PBEsol+D3 gives H5PCl2 (space group Imm2) (remark: without LO-TO splitting) a highest phonon wavenumber at q = 0 (without LO–TO splitting) of 2245 1/cm.

rVV10 predicts that C5H8Cl8Ta2O5 (space group P21/c) (remark: without LO-TO splitting) has a highest phonon wavenumber at q = 0 (without LO–TO splitting) of 3135 1/cm.

DFT (PBEsol) predicts that CuNiPt2 (space group P-1) (remark: without LO-TO splitting) has a highest phonon wavenumber at q = 0 (without LO–TO splitting) of 242 1/cm.

PET-OMat-S (machine-learned potential) predicts that InAg2Sn4 (space group C2/m) (remark: without LO-TO splitting) has a highest phonon wavenumber at q = 0 (without LO–TO splitting) of 132 1/cm.

EAM (force field) predicts that Co2Pd2Cu (space group I4mm) (remark: without LO-TO splitting) has a highest phonon wavenumber at q = 0 (without LO–TO splitting) of 275 1/cm.

HSE06+D3(BJ) gives C4H10N2O4 (space group P212121) (at 8 GPa) (remark: without LO-TO splitting) a highest phonon wavenumber at q = 0 (without LO–TO splitting) of 3654 1/cm.

DFT (PBEsol) predicts that delta-vanadium oxyphosphate (+2% uniaxial strain along [001]) (remark: without LO-TO splitting) has a highest phonon wavenumber at q = 0 (without LO–TO splitting) of 1179 1/cm.

hybrid DFT (HSE06) gives W2PtAl3 (space group R-3m) (remark: without LO-TO splitting) a highest phonon wavenumber at q = 0 (without LO–TO splitting) of 592 1/cm.

DFT (PBEsol) gives ordered Ga0.2Al0.8P (space group I-4m2) (remark: without LO-TO splitting) a highest phonon wavenumber at q = 0 (without LO–TO splitting) of 474 1/cm.

SevenNet-l3i5 (machine-learned potential) predicts that Cr6SnP (space group Pm-3) (remark: without LO-TO splitting) has a highest phonon wavenumber at q = 0 (without LO–TO splitting) of 440 1/cm.

PET-OMat-S (machine-learned potential) gives LaAgGa2Al (space group I-4m2) (remark: without LO-TO splitting) a highest phonon wavenumber at q = 0 (without LO–TO splitting) of 248 1/cm.

DFT (PBEsol) predicts that Pb3Cd2S5 (space group I4/mmm) (remark: without LO-TO splitting) has a highest phonon wavenumber at q = 0 (without LO–TO splitting) of 296 1/cm.

DFT (r2SCAN) gives ordered Sn0.5Ge0.5Te2 (space group P-42c) (remark: doubtful: it relaxed to a cell whose proportions differ from the given one's by over 8%; without LO-TO splitting) a highest phonon wavenumber at q = 0 (without LO–TO splitting) of 247 1/cm.

PET-OMat-S (machine-learned potential) predicts that Pd6CuIn2 (space group C2/m) (remark: without LO-TO splitting) has a highest phonon wavenumber at q = 0 (without LO–TO splitting) of 187 1/cm.

PET-OMAD-S (machine-learned potential) predicts that ordered Ti1.5Zr0.5InC (space group P-3m1) (remark: without LO-TO splitting) has a highest phonon wavenumber at q = 0 (without LO–TO splitting) of 629 1/cm.

DFT (PBEsol) predicts that CoNiAl (space group I4mm) (remark: without LO-TO splitting) has a highest phonon wavenumber at q = 0 (without LO–TO splitting) of 333 1/cm.

DFT (PBEsol) predicts that BaCuPTe4 (space group I-4) (remark: without LO-TO splitting) has a highest phonon wavenumber at q = 0 (without LO–TO splitting) of 323 1/cm.

DFT (PBEsol) gives Ta4Co7Ag (space group R-3m) (remark: without LO-TO splitting) a highest phonon wavenumber at q = 0 (without LO–TO splitting) of 387 1/cm.

PET-OMAD-S (machine-learned potential) predicts that LuCdSn2 (space group P4/nmm) (remark: without LO-TO splitting) has a highest phonon wavenumber at q = 0 (without LO–TO splitting) of 144 1/cm.

DFT (PBEsol) gives Mo3Al2 (space group P4/mbm) (remark: without LO-TO splitting) a highest phonon wavenumber at q = 0 (without LO–TO splitting) of 493 1/cm.

PET-OMat-S (machine-learned potential) gives ordered GeS0.5Se0.25Te0.25 (space group R3m) (remark: without LO-TO splitting) a highest phonon wavenumber at q = 0 (without LO–TO splitting) of 251 1/cm.

PET-OMAD-S+D3(BJ) (machine-learned potential) gives gray arsenic (-1% uniaxial strain along [1-100]) (remark: doubtful: it relaxed to a cell whose proportions differ from the given one's by over 8%; without LO-TO splitting) a highest phonon wavenumber at q = 0 (without LO–TO splitting) of 228 1/cm. When As (R-3m) is measured, the highest zone-centre phonon is 256 cm⁻¹ (at room temperature, by Raman spectroscopy, on a single crystal).

PET-MAD-S 1.6 (machine-learned potential) gives Ti3MoAl2 (space group Cmmm) (remark: without LO-TO splitting) a highest phonon wavenumber at q = 0 (without LO–TO splitting) of 372 1/cm.

PET-OMat-S (machine-learned potential) predicts that PbBe3S3Se (space group Pmm2) (remark: without LO-TO splitting) has a highest phonon wavenumber at q = 0 (without LO–TO splitting) of 587 1/cm.